| Crystal | Space group | Case | Method | Remark | V/N [Å^3/atom] | experiment |
|---|---|---|---|---|---|---|
| MoWTaAsP₂ | Cm | - | MACE-MPA-0 (machine-learned potential) | - | 15.1 | - |
| Mo2SSe3 | P3m1 | - | PBE+D3(BJ) | - | 19.1 | - |
| ZrTi₂N₃ | P2/m | - | DFT (PBE) | - | 10.6 | - |
| NaCl-type tin(II) selenide | - | - | MACE-MPA-0 (machine-learned potential) | - | 27.6 | volume = 27.27 Å³/atom (diffraction) |
| beta-lithium aluminide | Fd-3m | - | DFT (PBE) | - | 16.1 | - |
| PtVS₄ | P2/m | under 6 GPa | CHGNet 0.3.0 (machine-learned potential) | doubtful: it relaxed to a cell whose proportions differ from the given one's by over 8% | 16.4 | - |
| GeSc2Te4 | F222 | - | DFT (PBEsol) | - | 28.0 | - |
| InLaN₂ | P4/mmm | under 12 GPa | r2SCAN+rVV10 | - | 14.7 | - |